Simulation summary

Crystal, Space group, System, Theory, Remark, Result, experimental value
Co3Pt4Cu, P4/mmm, "(110) surface, 9.5 Å film", r²SCAN+rVV10, -, net spin moment 0.96 Bohr magnetons per atom, -
Br4Cs2I2Pd, I4/mmm, "sulfur incorporated on the bromine sublattice, site fraction 1/16", SevenNet-l3i5 (machine-learned potential), -, energy of substitution 1.82 eV, -
In4SSe3, -, "antimony incorporated on the selenium sublattice (site 3 of 3) in a sheet, site fraction 1/12", DFT (r2SCAN), doubtful, ionization potential (IP) 6.06 eV, -
NiAs-type BaO, P63/mmc, "(11-20) surface, 3.7 Å film", r²SCAN+rVV10, -, specific surface energy 0.54 J/m2, -
NiSeSi(010) slab, Pca2_1, 11.4 Å thick, DFT (LDA), -, E_vac − E_CBM 5.27 eV, -
AgInNi2, P-3m1, "tin incorporated on the indium sublattice (6-fold site), site fraction 1/9", r²SCAN+rVV10, -, energy of substitution -0.42 eV, -
FIrS, P3m1, "2D slab, 1-layer slab", HSE06+BSE, -, EB of the lowest-lying direct exciton 1.337 eV; first bright exciton energy EX 2.160 eV, -
BiS2, C2/m, "iodine incorporated on the sulfur sublattice (site 4 of 4), site fraction 1/24", HSE06+D3(BJ), -, calculated widest DOS gap near the Fermi level EF 1.346 eV; calculated ε(lowest unoccupied) − ε(highest occupied) 1.346 eV; net spin magnetic moment per cell 1 μ_B; maximum atom-resolved spin moment 0.380 μ_B, "BiS2 (monoclinic high-pressure phase, C2/m): band gap = 1.1 eV (powder, UV-Vis-NIR spectroscopy)"
Ca4O5Zn(100) slab, I4, 11.0 Å thick, DFT (PBEsol), -, E_vac − E_CBM 1.59 eV, -
NbSnTi2, P4_2/mmc, "zirconium incorporated on the niobium sublattice, site fraction 1/8", SOGGA11, doubtful: it includes the strain energy of another functional's geometry, energy of substitution -0.28 eV, -
FeSi-type AlPd, -, "tin incorporated on the aluminum sublattice, site fraction 1/16", DFT (r2SCAN), doubtful, energy of substitution 1.09 eV, -
NbPt2ScSn2, Pmn2_1, -, DFT (r2SCAN), -, me* 0.63 m_0, -